formula; symmetry; case; functional; remark; result; experiment
Cd2SiS4; No. 121; -; r²SCAN+rVV10; -; bulk modulus 39 GPa; -
Ba3FeN3; No. 176; -; r2SCAN; -; calculated least direct gap 0.34 eV; -
NbWO5; No. 2; -; r²SCAN+U; -; formation energy -2.52 eV/atom; -
CsGaS2-mC16; C2/c; -; r²SCAN+rVV10; -; volume 30.1 Å³/atom; volume 30.83 Å³/atom (diffraction)
Fe2CoAl4; No. 139; -; r2SCAN; -; volume 13.5 Å³/atom; -
SrNiAl4; No. 51; -; r2SCAN; -; formation energy -0.42 eV/atom; -
CaTiMo(PO4)3; No. 161; -; r²SCAN+U; -; "shear modulus 52 GPa; Young's modulus 138 GPa"; -
indium monoselenide; No. 164; -; r²SCAN+rVV10; -; "density 5.47 g/cm³; energy above competing phases -37 meV/atom; cohesive energy 3.32 eV/atom"; InSe (phase not stated): density 5.55 g/cm³
GeSiTe3(10-12) slab; No. 162; -; r2SCAN; -; work function 4.86 eV; -
orthorhombic barium metaniobate; No. 20; -; HSE06; -; "electronic permittivity 4.44; lowest optical vibration at Γ 37 cm⁻¹; highest vibration at Γ, with the longitudinal shift 932 cm⁻¹"; -
Nb2Pt3; Immm; -; r2SCAN; -; "shear modulus 108 GPa; Young's modulus 283 GPa"; -
Cu2HgSiSe2S2; No. 5; -; HSE06; -; "calculated least direct gap 1.21 eV; calculated band gap with spin-orbit coupling 1.20 eV"; -
Er4Pd3Cu(1 1 0) slab; No. 25; -; r2SCAN; -; surface energy 1.23 J/m2; -
TiTaOs2; Fm-3m; (110) surface; r2SCAN; on (110), O next to Ta, H to Os and Ti; energy of H2O's fragments side by side in r2SCAN -2.26 eV; -
MgCd2Se3(1 3 2) slab; No. 44; -; r²SCAN+rVV10; -; surface energy 0.53 J/m2; -
K4P3; No. 63; -; r2SCAN; -; formation energy -0.53 eV/atom; -
CdZn15Ga8O16N8; No. 1; -; B3LYP; -; formation energy -1.24 eV/atom; -
Ni2GeSi; P21/m; (011) surface, no spin; r²SCAN+rVV10; -; surface energy 1.77 J/m2; -
Gd12Nb3VO28; No. 12; -; r2SCAN; the magnetic order is undecided; "largest atomic moment 6.87 μB; magnetisation 0.00 T; lead of parallel spins over the best other order -3 meV per magnetic atom"; -
pyrochlore yttrium dititanate; -; -; r2SCAN; -; "mean surface energy of the equilibrium shape 1.11 J/m²; flatness of the equilibrium shape 1; elongation of the equilibrium shape 1; sphericity of the equilibrium shape 0.90; formation energy of a 5 nm particle -3.539 eV per atom"; -
K2SrSnTe4; No. 121; -; r²SCAN+rVV10; -; net magnetic moment 0.00 μB/atom; -
Mg56GeSi7N48; No. 22; -; r2SCAN; -; volume 11.4 Å³/atom; -
KNdPdO3; No. 12; -; r2SCAN; 4f moments left out; net magnetic moment 0.00 μB/atom; -
La3Pt4Zn7(0 1 1) slab; No. 71; -; r2SCAN; -; work function 3.63 eV; -